DFT results

MACE-MPA-0 (machine-learned potential) gives YInGa2O6 (R3) a mean atomic volume of 12.0 Å3/atom. In the lab, unstrained ZnS (P63mc) shows a volume of 19.81 Å³/atom (diffraction). PBE predicts that wurtzite ZnS (biaxial ε∥ = -1.2%, (0001) plane) has a mean atomic volume of 19.9 Å3/atom. As measured, Sn (I41/amd) has a volume of 27.05 Å³/atom (diffraction). SevenNet-0 (machine-learned potential) predicts that Sn (Cmce) has a mean atomic volume of 28.3 Å3/atom. vdW-DF-C09 predicts that LuYIn4Ga2 (Pmm2) (+1% biaxial strain in the (001) plane) has a mean atomic volume of 22.3 Å3/atom.